{"formula": "Au1 Cu1 Sb2(10-10)", "sg": "P-3m1, no. 164", "case": "t_film = 3.8 Å", "xc": "GGA-PBE", "surface energy [J/m2]": 0.25}
{"formula": "aluminium arsenide (AlAs)", "xc": "GGA-PBEsol", "volume [Å³/atom]": 22.9, "measured": "volume 22.67 Å³/atom (diffraction)"}